Calculated properties

[PET-OMAD-S (machine-learned potential)] rock-salt yttrium phosphide [Fm-3m]: Poisson's ratio (Voigt–Reuss–Hill average) = 0.245, longitudinal sound speed in the polycrystalline material = 6.125 km s⁻¹, transverse acoustic velocity v_T in polycrystalline form = 3.561 km s⁻¹, Debye temperature Θ_D from the average sound velocity = 419.9 K
[PBEsol] PdNi2Ge4 [R-3m], +3% biaxial strain in the (0001) plane: wavenumber of the lowest-lying optical phonon at the Brillouin zone centre (negative if imaginary) = 63.65 cm⁻¹
[HISS] InSnSb2 [R-3m]: average v_F = 11.17 10⁵ m/s
[r2SCAN] TaNb5N10 [Cm]: direction-averaged hole mass m_h (harmonic mean) = 0.568 m_e, maximum phonon frequency at Γ (simulation cell) = 851.8 cm⁻¹, energy of mixing ΔE_mix (reference states: Ta3N5 and Nb3N5, both in space group Cmcm) = 1.076 meV atom⁻¹
[LDA] Sn4S3Te [C2/m], on the lattice of Pb4S3Te: computed E_g = 0.00 eV
[HSE06] kesterite Cu2ZnSnSe4 [I-4], -0.5% biaxial strain in the (100) plane: computed E_g = 0.90 eV [experiment: unstrained Cu2ZnSnSe4 (I-4): band gap = 1.0 eV (direct)]
[GW (G0W0@r²SCAN)] cubic barium disilicide, +1.5% uniaxial strain along [001] (remark: doubtful): computed E_g = 0.30 eV [experiment: unstrained BaSi2 (Pnma): band gap = 1.24 eV (diffuse reflectance)]
[r2SCAN] Si3C [P-3m1], +2% uniaxial strain along [11-20] (remark: without LO-TO splitting): top zone-centre optical mode = 741 cm⁻¹
[LDA] PdRh2 [I4/mmm] (remark: without LO-TO splitting): top zone-centre optical mode = 233 cm⁻¹
[HSE06] BaSn2S3 [I4/mmm]: theoretical density = 4.696 g/cm3, nearest-neighbor distance averaged over all atoms = 2.838 angstrom, a = 4.284 angstrom, unit-cell parameter c = 18.15 angstrom, avg. NN distance at the Ba site (6 neighbors) = 3.084 angstrom [experiment: BaSn2S3 (β, orthorhombic): density = 5.055 g/cm³ (powder, calculated from X-ray cell)]
[HSE06] Mg2Zn4SeTe5 [P3m1]: computed lowest direct bandgap = 1.712 eV
[N12] HfAlSi [P3_212]: computed E_g = 0.00 eV